Calculated properties

PET-OMat-S (machine-learned potential) predicts that Mo7Ag (C2/m) (+1% biaxial strain in the (001) plane) has a mean atomic volume of 16.1 Å³ per atom.

GGA-PBEsol gives tetragonal InGa2PSb2 (No. 119) a mean atomic volume of 27.4 Å³ per atom.

PET-OMAD-S (machine-learned potential) predicts that brookite TiO2 (No. 61) (ε_[001] = -2%, uniaxial) has a mean atomic volume of 10.6 Å³ per atom. In the lab, unstrained TiO2 (Pbca) shows a volume of 10.72 Å³/atom (diffraction).

GGA-PBE predicts that K4Na4SiGe3As8 (C2) (-3.6% biaxial strain in the (001) plane) has a longest center-to-vertex distance in the As coordination polyhedron of 2.500 Å and an out-of-plane strain ε_⊥ for the (001) orientation of 3.930 %.

SevenNet-l3i5 (machine-learned potential) gives trigonal In6As2PSb3 (No. 157) a lowest zone-center optical phonon frequency (negative if imaginary) of 41.70 cm^-1.

HSE gives w-InN a calculated lowest direct band-gap energy E_dir of 0.562 eV. When it is measured, the band gap is 0.7 eV (approximate).

r²SCAN gives TiCoNiGa (P4mm) (remark: doubtful: it includes the strain energy of another functional's geometry) an enthalpy of formation of -0.43 eV per atom.

r2SCAN+rVV10 gives rhombohedral zirconium tungsten carbide (Zr4WC5) (No. 166) a near-Fermi-level density of states (DOS, window half-width ≈ 0.2 eV) of 0.207 states/eV per atom.

SevenNet-0 (machine-learned potential) gives rhombohedral Zr4CN3 (No. 166) a mean atomic volume of 12.5 Å³ per atom.

GGA-PBE gives trigonal Mn-Co compound MnCo2 (No. 164) a near-Fermi-level density of states (DOS, window half-width ≈ 0.4 eV) of 1.589 states/eV per atom.

r2SCAN+D3(BJ)-ATM predicts that H2CdO2 (P-3m1) (-0.5% uniaxial strain along [0001]) (remark: without LO-TO splitting) has an ω_max(Γ) of 3778 cm^-1. In experiments on unstrained H2CdO2 (P-3m1), the highest zone-centre phonon is 3607 cm⁻¹ (powder, infrared absorption).

PET-OMat-S (machine-learned potential) predicts that trigonal hafnium chromium nitride (HfCrN2) (No. 164) has a VRH shear modulus G of 122.8 GPa, an E_Hill of 311.3 GPa, a C11 of 371.1 GPa, a C12 of 94.80 GPa, a C13 of 159.4 GPa and a C33 of 474.1 GPa.

GGA-PBEsol gives 6R-CaSi2 (R-3m) a C33 of 91.49 GPa, a C44 of 46.82 GPa, a Poisson's ratio ν_H in the Hill approximation of 0.249, a longitudinal sound velocity v_l (polycrystalline) of 6.886 km s⁻¹, a v_t (polycrystal) of 3.978 km s⁻¹ and an elastic Debye temperature θ_D of 474.1 K.

GGA-PBE predicts that rhombohedral ordered Ga0.5Al1.5O3 (No. 155) has a relative energy vs. R3 ordering of 7.612 meV/atom.

PET-OMat-S (machine-learned potential) predicts that tetragonal GeVCSn (No. 115) has an incompressibility of 76 GPa.

PET-OMAD-S (machine-learned potential) predicts that a two-dimensional structure of zirconium tin sulfide (ZrSn2S6) has an enthalpy of formation of -0.78 eV per atom.

LDA gives rhombohedral ordered Ge1.5Si1.5N4 (No. 146) (under biaxial strain of -0.8% in the (0001) plane) an out-of-plane strain ε_⊥ for the (0001) orientation of 0.427 %.

r²SCAN predicts that tetragonal ordered Ba0.5Ca0.5ZrO3 (No. 123) (lattice parameters set to SrCaZr2O6 values) (remark: doubtful) has a m_h* (harmonic average over directions) of 1.281 m_e.

GGA-PBE predicts that R-phase BiFeO3 (under 2.5 GPa pressure) has a volume change of -2.465 %.

GGA-PBE predicts that rhombohedral Ag-Al compound AgAl3 (No. 166) has a crystal density of 4.669 g/cm³, an average nearest-neighbor distance of 2.842 Å, a unit-cell parameter a of 2.906 Å, a c-axis lattice parameter of 27.54 Å and a mean distance between the silver site and the 6 closest atoms of 2.841 Å.

vdW-DF gives cubic SrTiO3 (uniaxial ε_[001] = +2%, ε_⊥ = 0) (remark: doubtful) a m_h* (harmonic average over directions) of 1.259 m_e.

optB88-vdW gives tetragonal lead hafnium niobium oxide (Pb2HfNbO6) (No. 123) (P4/mmm-type order, 33% pairs of dissimilar atoms) a calculated energy band gap of 0.00 eV.

MACE-MPA-0 (machine-learned potential) predicts that Fe2Co2Pt (I4mm) (remark: doubtful: it relaxed to a cell whose proportions differ from the given one's by over 8%) has an enthalpy of formation of -0.06 eV per atom.

HSE predicts that antifluorite K2PtCl6 has a calculated energy band gap of 3.24 eV.